| formula | space group | system | theory | remark | result | experimental value |
|---|---|---|---|---|---|---|
| Pt5PdTe6S6 | Cm, No. 8 | - | LDA | doubtful: it includes the strain energy of another functional's geometry | mixing energy relative to Pt5PdS12 and Pt5PdTe12 in the C2/m structure 59.14 meV atom⁻¹ | - |
| RbAuSeS2 | C2/c, No. 15 | - | WC | - | average electron effective mass 0.57 m_0 | - |
| Fe3Co4Pt3Ni2 | Pm, No. 6 | Al substitutional on Ni (13-fold site), 1 in 6 | r2SCAN | - | energy of substitution -1.2 eV | - |
| A-site-ordered perovskite LuFe4Cu3O12 | - | - | r2SCAN | doubtful | lattice parameter a 7.266 Å | a = 7.303 Å (300 K, diffraction) |
| Pd5AuAs | P4/mmm, No. 123 | neutral missing Pd atom (11-fold site), 28-atom cell | r2SCAN | - | displacement d_max of the most displaced host atom 0.055 Å | - |
| CaMgCu | P21/c | - | mBEEF | - | electronic density of states near the Fermi level (within about 0.4 eV) 0.533 states/eV per atom | - |
| Cr2Pd2AgAu3 | Fmmm, No. 69 | - | r2SCAN | - | isotropic Poisson ratio (VRH) 0.352; polycrystalline longitudinal sound velocity 3.950 km/s; transverse elastic wave velocity in the polycrystal 1.890 km/s; θD from the mean sound velocity 250.2 K | - |
| Mg2Ni3O8 | C2/m, No. 12 | - | r2SCAN | - | formation enthalpy -1.6 eV per atom | - |
| Mg6Rh2Pd | P-3m1, No. 164 | Sn substitutional on Mg (next to 3 Mg, 1 Pd and 3 Rh), 1 in 24 | r2SCAN | - | electronic density of states near the Fermi level (within about 0.4 eV) 0.335 states/eV per atom | - |
| Sc2IrAg | Fm-3m | - | r2SCAN | - | lattice parameter a 6.599 Å | - |
| B2PSb | R3m, No. 160 | (11-20) slab, 6.9 Å film | HSE06 | - | computed Eg 1.0 eV | - |
| HSbS2 | P-1, No. 2 | - | HSE06+D3(BJ) | - | computed largest energy gap near the Fermi level 1.934 eV; computed energy separation between the highest filled and lowest empty states 1.934 eV | - |
| TaW2 | C2/m, No. 12 | - | optPBE-vdW | - | electronic density of states near the Fermi level (within about 0.2 eV) 0.412 states/eV per atom | - |
| Ca2Zn3GaGe4 | C222, No. 21 | Hg substitutional on Zn (4-fold site), 1 in 9 | HSE06 | - | electronic density of states near the Fermi level (within about 0.4 eV) 0.180 states/eV per atom | - |
| orthorhombic beryllium silicon nitride | Pna21, No. 33 | Ir substitutional on Be, 1 in 8 | PBEsol | doubtful | computed largest energy gap near the Fermi level 2.049 eV | - |
| ScHCl | R-3m | sheet, 1 layer | vdW-DF-C09 | - | WF 3.9 eV | - |
| Ga4NAs3 | Amm2, No. 38 | Si substitutional on Ga (next to 2 N), 1 in 16 | PBEsol | - | energy of substitution -0.3 eV | - |
| Sc6BSe5 | C2/m, No. 12 | P substitutional on Se (site 3 of 3), 1 in 15 | r2SCAN | - | energy of substitution 0.4 eV | - |
| Cs2WClBr5 | I4mm | Na substituting for Cs, 1 in 8 | HISS | doubtful: it relaxed to a cell whose proportions differ from the given one's by over 8% | electronic density of states near the Fermi level (within about 0.4 eV) 0.010 states/eV per atom | - |
| WPt6In | P4/mmm | neutral W-on-In antisite, 32-atom cell | r2SCAN | - | average displacement of first-nearest-neighbor atoms away from the defect site -0.073 Å; displacement d_max of the most displaced host atom 0.094 Å | - |
| Sr2Pt4NiGa3 | P-4m2 | neutral Ga vacancy (5-fold site), 30-atom cell | PBEsol | - | average displacement of first-nearest-neighbor atoms away from the defect site 0.047 Å; displacement d_max of the most displaced host atom 0.681 Å | - |
| WRu2Si | P4/mmm, No. 123 | (110) slab, 8.1 Å film | r2SCAN+SOC | - | surface energy γ 2.7 J m⁻² | - |
| ordered HfS1.25Te0.75 | Pm, No. 6 | neutral missing S atom (site 1 of 5), 24-atom cell | r2SCANh | - | computed largest energy gap near the Fermi level 0.457 eV; computed energy separation between the highest filled and lowest empty states 0.457 eV | - |
| ordered In0.25Ga0.25Al0.5N | P-42c, No. 112 | C substitutional on N, 1 in 16 | PBEsol+SOC | doubtful | net μ_spin per cell 0.332 Bohr magnetons; maximum spin magnetic moment on a single atom 0.081 Bohr magnetons; maximum absolute m_orb over all atomic sites 0.000 Bohr magnetons | - |
| BaPdTe | P63/mmc, No. 194 | - | r2SCAN | - | lattice parameter a 4.727 Å; unit cell dimension c 9.123 Å | - |
| GaP | P42/mnm | Se substituting for P, 1 in 16 | PBEsol | - | energy of substitution 0.5 eV | - |
| HfNi2As2 | P-3m1, No. 164 | - | PBEsol | without LO-TO splitting | highest phonon wavenumber at q = 0 (without LO–TO splitting) 294 1/cm | - |
| HfTe | P4/nmm, No. 129 | two-dimensional structure, 2 layers | HSE06+D3(BJ) | - | electronic density of states near the Fermi level (within about 0.2 eV) 0.581 states/eV per atom | - |
| FeSi-type ruthenium monosilicide | - | Li substitutional on Si, 1 in 16 | PET-OMAD-S+D3(BJ) (machine-learned potential) | - | energy of substitution 1.7 eV | - |
| In5AlSb6 | P-4m2, No. 115 | Bi substitutional on Sb (site 2 of 3), 1 in 24 | HSE06 | - | computed largest energy gap near the Fermi level 0.483 eV; computed energy separation between the highest filled and lowest empty states 0.483 eV | - |
| Hf3Si2 | P4/mbm, No. 127 | Ir substitutional on Si, 1 in 12 | HSE06 | - | electronic density of states near the Fermi level (within about 0.4 eV) 0.515 states/eV per atom | - |
| La2H5 | I41/amd, No. 141 | (110) slab, 5.8 Å film | HISS | - | computed Eg 0.0 eV | - |